DFT (PBEsol) predicts that a sheet of In4Al3GaS6Se2 (remark: doubtful) has an electron affinity of 4.19 eV.
r2SCAN+D3(BJ) predicts that MgSb2F8 (space group C2/m) (remark: doubtful) has a mean electron effective mass of 1.33 m_e.
DFT (LDA) predicts that the (001) surface of SnGeO4 (space group C2/m) (22.3 Å film) has an electron affinity of 6.15 eV.
MACE-MPA-0 (machine-learned potential) predicts that Co2Pt2NiAl(010) (space group C2/m) (5.5-Å-thick slab) has a surface energy of 1.93 J/m2.
DFT (PBEsol) gives a Cl atom occupying a Se lattice site in silver indium diselenide (space group R-3m) (1 in every 26 substituted) a substitution energy of -0.92 eV.
hybrid DFT (HSE06) predicts that Al3PAs2(100) (space group I-4m2) (7.9-Å-thick slab) has an ionization energy of 5.97 eV.
N12 gives a F atom occupying an O lattice site (2-fold site) in LN (space group Pm) (1 in every 18 substituted) (remark: doubtful) a net spin moment of the cell of 0.338 μB and a largest spin moment on one atom of 0.052 μB.
MACE-MPA-0 (machine-learned potential) gives BaMgLaBiO5 (space group Imm2) a highest zone-centre vibration of the computed cell of 659.7 cm⁻¹.
MS1 gives Ta substituting for Nb in Nb3S4 (space group P63/m) (1 in 12) a density of states within about 0.4 eV of the Fermi level of 0.415 states/eV per atom.
r2SCAN+SOC gives a Mo atom occupying a vanadium lattice site (site 3 of 3) in HfV3In2C2 (space group P3m1) (1 in every 12 substituted) a density of states within about 0.4 eV of the Fermi level of 0.616 states/eV per atom.
DFT (PBEsol) gives V2IrTe6(010) (space group C2/m) (7.9-Å-thick slab) a work function of 4.65 eV.
optB86b-vdW gives a neutral Ni-on-Mg antisite in MgNiSi (space group P4/nmm) (48-atom cell) a density of states within about 0.4 eV of the Fermi level of 0.539 states/eV per atom.
hybrid DFT (HSE06) gives neutral interstitial Ti in TiVInC (space group P63mc) (32-atom simulation cell) a density of states within about 0.4 eV of the Fermi level of 0.389 states/eV per atom.
r2SCAN+D3(BJ) gives In3GaSe3S (space group R3m) a lattice constant a of 3.914 Å and a lattice constant c of 49.68 Å.
DFT (r2SCAN) predicts that V4Cr(10-11) (space group R-3m) (13.8-Å-thick slab) has a mean distance to the nearest neighbour of 2.430 Å, a distance between the film's outermost nuclei of 12.66 Å and a shortest distance between two atoms of 2.253 Å.
Experiment gives In0.8Ga0.2As (alloy, zinc blende, F-43m) a band gap of 0.56 eV (film, 77 K, photoluminescence). DFT (r2SCAN) gives In4GaAs5(100) (space group I-4m2) (6.4-Å-thick slab) a computed band gap of 0.58 eV.